{"compound": "Cd2Hg4Se3S3", "space_group": "P1", "method": "PET-OMAD-S (machine-learned potential)", "V/N [Å3/atom]": 26.8}
{"compound": "Br3CaK", "space_group": "Cmcm, #63", "system": "(001) biaxial strain, ε = -1.5%", "method": "hybrid DFT (HSE06)", "V/N [Å3/atom]": 32.5}
{"compound": "CoTiVW", "space_group": "Imm2, #44", "method": "SevenNet-0 (machine-learned potential)", "V/N [Å3/atom]": 13.9}
{"compound": "NbVW", "space_group": "I4mm, #107", "method": "r2SCAN+rVV10", "V/N [Å3/atom]": 15.5}
{"compound": "Hg3La4Zn", "space_group": "P4/mmm, #123", "system": "at p = 8 GPa", "method": "DFT (r2SCAN)", "V/N [Å3/atom]": 25.5}
{"compound": "CuIrMg4", "space_group": "I422, #97", "system": "at p = 2.5 GPa", "method": "r2SCAN+SOC", "V/N [Å3/atom]": 17.4}
{"compound": "Br4LiRu", "space_group": "I-4, #82", "method": "r2SCAN0", "V/N [Å3/atom]": 32.2}
{"compound": "P2Se5", "space_group": "Fdd2", "method": "DFT-PBEsol", "V/N [Å3/atom]": 30.3, "experimental value": "P2Se5 (P21/c): volume = 26.97 Å³/atom (295 K, diffraction)"}
{"compound": "TiSiO4", "space_group": "I41md", "method": "DFT (r2SCAN)", "V/N [Å3/atom]": 9.1}
{"compound": "AgIO3", "space_group": "R3m", "method": "SevenNet-0+D3(BJ) (machine-learned potential)", "V/N [Å3/atom]": 16.4, "experimental value": "AgIO3 (Pca21): volume = 15.94 Å³/atom (diffraction)"}
{"compound": "NTiV", "space_group": "P3m1, #156", "method": "SOGGA", "V/N [Å3/atom]": 11.0}
{"compound": "Ba3SrAg4Se6", "space_group": "Cm", "system": "-1% biaxial strain in the (100) plane", "method": "DFT-PBEsol", "V/N [Å3/atom]": 26.3}